{"formula": "Ba2As", "sg": "I4/mmm", "case": "-1.5% biaxial strain in the (100) plane", "xc": "HSE03", "computed energy band gap [eV]": 0.00}
{"formula": "BePbGe₂P₄", "sg": "I4̄", "case": "on the lattice of BeCdGe2P4", "xc": "MACE-MPA-0 (machine-learned potential)", "remark": "without LO-TO splitting", "highest optical phonon frequency at Γ [cm⁻¹]": 562}
{"formula": "Al₃GaAsSb₃", "sg": "Pmm2", "xc": "HSE06", "highest Gamma-point phonon wavenumber of the calculated cell [cm⁻¹]": 350.3, "ΔH_mix relative to Ga₄AsSb₃ (Pmm2) and Al₄AsSb₃ (Pmm2) [meV per atom]": 9.911}
{"formula": "CaLa2Ru", "sg": "P4/mmm", "xc": "HSE06", "minimum optical phonon frequency ω_min at the Γ point (imaginary modes negative) [cm⁻¹]": 51.02}
{"formula": "Mo₂RuNi", "sg": "P4/mmm", "xc": "revTPSS", "density of states N(E) averaged over approximately E_F ± 0.2 eV [states/eV per atom]": 0.623, "Fermi velocity averaged over the Fermi surface [10⁵ m/s]": 5.152}
{"formula": "InGaZnO₄", "sg": "R3m", "case": "-2% biaxial strain in the (0001) plane", "xc": "r2SCAN", "E_strained − E_unstrained [meV per atom]": 9.331, "average of the two in-plane principal stresses (tension taken as positive) [GPa]": -6.481}
{"formula": "MgScZr2C", "sg": "P4/mmm", "xc": "r2SCAN", "E_form [eV per atom]": -0.44}
{"formula": "RbMgZnBO₃Br₂", "sg": "R3", "case": "on the lattice of KMgZnBO3Br2", "xc": "PBE0", "computed energy band gap [eV]": 6.35}
{"formula": "MgZn3S4", "sg": "P-43m", "case": "-4.5% biaxial strain in the (001) plane, other dimensions held", "xc": "r2SCAN", "computed direct gap E_g,dir [eV]": 3.320, "experimental value": "Zn0.75Mg0.25S (alloy, P63mc): band gap 3.95 eV (film, 300 K, optical transmission)"}
{"formula": "CaAuCuGe2", "sg": "I-4m2", "xc": "MS-PBEl", "density of states N(E) averaged over approximately E_F ± 0.2 eV [states/eV per atom]": 0.302}
{"formula": "Hf₂SnSTe₅", "sg": "Cm", "xc": "rVV10", "density of states N(E) averaged over approximately E_F ± 0.4 eV [states/eV per atom]": 0.550}
{"formula": "RuGe2", "sg": "C2/m", "xc": "HSE06", "remark": "doubtful", "computed energy band gap [eV]": 0.26}
{"formula": "ZrPtGe", "sg": "P63mc", "xc": "HSE06", "E_form [eV per atom]": -1.14}
{"formula": "ZrV₅W₂", "sg": "I4/mmm", "xc": "PET-MAD-S 1.6 (machine-learned potential)", "minimum optical phonon frequency ω_min at the Γ point (imaginary modes negative) [cm⁻¹]": 124.2}
{"formula": "Ag₂ZnBr₄", "sg": "I4̄", "case": "on the lattice of Ag2ZnCl4", "xc": "HISS+SOC", "computed energy band gap [eV]": 3.70}
{"formula": "Mg₂PbZnSe₄", "sg": "I4̄2m", "xc": "LDA", "average electron effective mass [m_0]": 0.53}
{"formula": "Li2Nb2Se3Te", "sg": "P3m1", "xc": "HSE06", "computed energy band gap [eV]": 0.94}
{"formula": "Ta2NbC2", "sg": "C2/c", "xc": "TM", "density of states N(E) averaged over approximately E_F ± 0.2 eV [states/eV per atom]": 0.368}
{"formula": "SrAlLaIn", "sg": "P4mm", "xc": "PBEsol", "remark": "without LO-TO splitting", "highest optical phonon frequency at Γ [cm⁻¹]": 187}
{"formula": "Cs₂Al₂As₂S", "sg": "C2/m", "xc": "PBEsol", "static relative permittivity": 11.1}
{"formula": "CsKRb2Li4Te4", "sg": "I4mm", "xc": "optPBE-vdW", "remark": "doubtful", "direction-averaged hole mass m_h (harmonic mean) [m_0]": 0.849}
{"formula": "Nb₄TaMo", "sg": "P3̄m1", "xc": "MACE-MPA-0 (machine-learned potential)", "K_0 [GPa]": 197}
{"formula": "Ca₆MgCd₃In₂", "sg": "I4mm", "case": "on the lattice of Ca6MgCd3Al2", "xc": "optB86b-vdW", "density of states N(E) averaged over approximately E_F ± 0.4 eV [states/eV per atom]": 0.600}
{"formula": "GeBi2Te4", "sg": "R-3m", "case": "-1% uniaxial strain along [0001]", "xc": "r2SCAN+rVV10", "remark": "without LO-TO splitting", "highest optical phonon frequency at Γ [cm⁻¹]": 152, "experimental value": "unstrained GeBi2Te4 (R-3m): highest zone-centre phonon 152 cm⁻¹ (single crystal, 300 K, Raman scattering)"}
{"formula": "LiNbO2", "sg": "P63/mmc", "case": "-3% uniaxial strain along [11-20]", "xc": "r2SCAN", "E_strained − E_unstrained [meV per atom]": 11.80, "uniaxial stress (tension positive) [GPa]": -13.51}
{"formula": "CaSbN", "sg": "P2₁/m", "xc": "PBEsol", "Hill shear modulus [GPa]": 28.28, "isotropic Young's modulus in the Voigt–Reuss–Hill (VRH) scheme [GPa]": 73.02, "Poisson's ratio (Hill)": 0.291, "isotropic aggregate V_P [km/s]": 4.457, "S-wave velocity of the polycrystalline material [km/s]": 2.419, "Debye temperature (elastic) [K]": 295.4}
{"formula": "AlScIn2N4", "sg": "Cmmm", "xc": "rMS-RPBEl", "volume per atom [Å³ per atom]": 11.6}
{"formula": "Zr₄Ru", "sg": "I4/m", "xc": "HSE06", "E_form [eV per atom]": -0.31}
{"formula": "Sc₄Ni₃PtSb₄", "sg": "P4̄3m", "xc": "r2SCAN", "K_0 [GPa]": 115}
{"formula": "Al₆P₂AsSb₃", "sg": "P3m1", "case": "+3% biaxial strain in the (11-20) plane", "xc": "HISS", "computed energy band gap [eV]": 1.03}
{"formula": "In₂O", "sg": "P6₃mc", "case": "on the lattice of Sc2O", "xc": "r2SCAN", "avg. NN distance r_NN [Å]": 2.320, "average In-site bond length (3 nearest neighbors) [Å]": 2.353}
{"formula": "TaNbGe", "sg": "I4mm", "xc": "PET-OMat-S (machine-learned potential)", "K_0 [GPa]": 173}